polar orthorhombic (Pca21) Hf0.5Zr0.5O2 with Al on 12.5% of the cation sites, Ce on 6.25% of the cation sites and compensating vacancies on 3.12% of the O sites, stress-free, one quasi-random Hf13Zr13Al4Ce2O62 cell by HSE06 (remark: not checked against measurements; the polar phase is strongly distorted) -> lattice constant a 5.265 Å, unit-cell parameter b 5.006 Å, cell length c 5.082 Å
WSi₂ (tungsten silicide) (space group I4/mmm, no. 139), C11b-type structure by r2SCAN -> a 3.211 Å, cell length c 7.800 Å [experimental value: a = 3.213, c = 7.83 Å (alpha, tetragonal MoSi2-type, 100 K, single crystal X-ray diffraction)]
LaRh₃B₂ (space group P6/mmm, no. 191) by r2SCAN -> a 5.489 Å, cell length c 3.136 Å [experimental value: a = 5.484, c = 3.139 Å (hexagonal kagome-layered structure, powder X-ray diffraction refinement)]
h-BN-like GaN with 41.7% Gd substitution on the cation sublattice, layers constrained to be planar, σ = 0, single SQS configuration, Ga₂₈Gd₂₀N₄₈ by LDA (remark: not checked against measurements) -> lattice constant a 3.622 Å, cell length c 4.791 Å
Ba-substituted perovskite SrTiO₃ (1 Ba on Sr sites per 4 formula units), (111) film at +2% biaxial strain, space group Pm, pseudocubic axes a ≤ b ≤ c by PBEsol (remark: not checked against measurements; for one orientation of the dopants) -> a 3.954 Å, b lattice parameter 3.961 Å, unit-cell dimension c 3.961 Å, cell volume divided by the number of formula units 62.01 Å³, mean bridging-anion bond angle between neighbouring octahedra 171.9 °, max. cell-angle deviation from 90° 1.1 °
ZrO₂ (polar orthorhombic Pca2₁) doped with Mn on 6.25% of the cation sublattice and charge-balanced by vacancies on 3.12% of O sites, σ = 0, single SQS configuration, Zr₃₀Mn₂O₆₂ by HSE06 (remark: not checked against measurements) -> lattice constant a 5.260 Å, unit-cell parameter b 5.054 Å, cell length c 5.110 Å
rock salt-type GaN:Ca,Nb (4.17% Ca, 2.08% Nb, relative to all cations), σ = 0, single SQS configuration, Ga₄₅Ca₂NbN₄₈ by r2SCAN+rVV10 (remark: not checked against measurements) -> lattice constant a 4.247 Å
layered hexagonal AlN co-doped with 25 cat% Zn and 12.5 cat% Ta, held flat, σ = 0, single SQS configuration, Al₃₀Zn₁₂Ta₆N₄₈ by r2SCAN+rVV10 (remark: not checked against measurements) -> lattice constant a 3.355 Å, cell length c 4.343 Å
Hf₀.₅Zr₀.₅O₂ (polar orthorhombic Pca2₁) doped with Ca on 3.12% of the cation sublattice and charge-balanced by vacancies on 1.56% of O sites, (001) film, biaxial strain ε = -3%, one quasi-random cation arrangement in a Zr₁₆Hf₁₅CaO₆₃ cell by r2SCAN+rVV10 (remark: not checked against measurements) -> lattice constant a 5.095 Å, unit-cell parameter b 4.894 Å, cell length c 5.191 Å
polar Pca2₁ phase of ZrO₂ with 6.25 cat.% Ta and N on 3.12% of anion sites, σ = 0, single SQS configuration, Zr₃₀Ta₂O₆₂N₂ by r2SCAN+rVV10 (remark: not checked against measurements) -> lattice constant a 5.266 Å, unit-cell parameter b 5.050 Å, cell length c 5.079 Å
B and Y co-doped wurtzite AlN (12.5% and 12.5% of cation sites, respectively), σ = 0, single SQS configuration, Al₃₆B₆Y₆N₄₈ by PBEsol (remark: not checked against measurements) -> lattice constant a 3.170 Å, cell length c 4.981 Å
rock salt GaN with compensating vacancies on 2.08% of the cation sites and compensating vacancies on 2.08% of the N sites, Ga₄₇N₄₇ supercell, zero stress by LDA -> lattice constant a 4.193 Å
Y-doped wurtzite Al₀.₇₅Sc₀.₂₅N with Y on 8.33% of cation sites, (0001) film, biaxial strain ε = -2%, one quasi-random cation arrangement in an Al₃₂Sc₁₂Y₄N₄₈ cell by PBEsol (remark: not checked against measurements) -> lattice constant a 3.224 Å, cell length c 5.133 Å
zinc-blende-type GaN alloyed with Mg and Ta at cation fractions of 33.3% and 16.7%, respectively, σ = 0, single SQS configuration, Ga₂₄Mg₁₆Ta₈N₄₈ by LDA (remark: not checked against measurements) -> lattice constant a 4.583 Å
La-substituted SrTiO₃ perovskite (2 La replacing Sr, 1 Sr vacancy, 8-f.u. cell), most stable configuration found, fully relaxed, P4̄m2 symmetry, pseudocubic a ≤ b ≤ c by LDA (remark: not checked against measurements) -> a 3.836 Å, b lattice parameter 3.836 Å, unit-cell dimension c 3.860 Å, cell volume divided by the number of formula units 56.82 Å³, mean bridging-anion bond angle between neighbouring octahedra 167.8 °
polar orthorhombic HfO₂ (space group 29) with a cation-site Si fraction of 6.25%, σ = 0, single SQS configuration, Hf₃₀Si₂O₆₄ by LDA (remark: not checked against measurements) -> lattice constant a 5.207 Å, unit-cell parameter b 4.948 Å, cell length c 4.970 Å